{"formula": "Ba2PbS3", "sg": "P-3m1, no. 164", "xc": "DFT-PBEsol", "formation energy [eV per atom]": -1.60}
{"formula": "ordered In1.5Al0.5NP", "sg": "Amm2, no. 38", "xc": "DFT-r2SCAN", "formation energy [eV per atom]": -0.23}
{"formula": "AgAuRb2Te2", "sg": "C2/m, no. 12", "xc": "DFT-HSE06", "computed VBM–CBM gap [eV]": 2.13}
{"formula": "Co2Si", "sg": "Fm-3m, no. 225", "xc": "DFT-PBEsol", "remark": "without LO-TO splitting", "highest Γ-point phonon frequency [cm^-1]": 436}
{"formula": "YAP (AlO3Y)", "case": "external pressure of 6 GPa", "xc": "DFT-PBEsol", "volume [A^3/atom]": 9.8, "experimental value": "AlO3Y (P63/mmc) at ambient pressure: volume = 12.34 Å³/atom (diffraction)"}
{"formula": "paramontroseite O2V", "xc": "PBEsol+DMFT", "maximum long-time d-shell magnetic moment in the paramagnetic phase [μ_B]": 0.697, "maximum equal-time d-shell moment [μ_B]": 1.585, "quasiparticle mass enhancement factor m*/mb": 2.083}
{"formula": "AsPdRu", "sg": "F-43m, no. 216", "xc": "SOGGA", "formation energy [eV per atom]": -0.20}
{"formula": "F6KOs", "sg": "R-3m, no. 166", "xc": "HSE12", "single-crystal elastic constant C33 [GPa]": 22.98, "single-crystal elastic constant C44 [GPa]": 5.98, "max. atomic spin moment ms [μ_B]": 1.747, "νH": 0.374, "polycrystalline longitudinal sound velocity [km/s]": 2.156, "polycrystalline transverse sound velocity [km/s]": 0.969}
{"formula": "Cl6Cs2GeZn", "sg": "Fm-3m, no. 225", "xc": "HISS", "isotropic shear modulus μ (Hill approximation) [GPa]": 16.63, "VRH Young's modulus [GPa]": 43.16, "νH": 0.298, "polycrystalline longitudinal sound velocity [km/s]": 3.916, "polycrystalline transverse sound velocity [km/s]": 2.102, "Debye temperature ΘD from the average sound velocity [K]": 232.4}
{"formula": "CdCu2S2SiTe2", "sg": "Fmm2, no. 42", "xc": "PET-OMAD-S (machine-learned potential)", "formation energy [eV per atom]": -0.29}
{"formula": "CuGaSeTe", "sg": "I212121, no. 24", "case": "+0.8% biaxial strain parallel to (100)", "xc": "DFT-HSE06", "volume [A^3/atom]": 25.0}
{"formula": "Fr2H3Rb", "sg": "I4/mmm, no. 139", "case": "-2% biaxial strain parallel to (100)", "xc": "WC", "computed VBM–CBM gap [eV]": 1.97}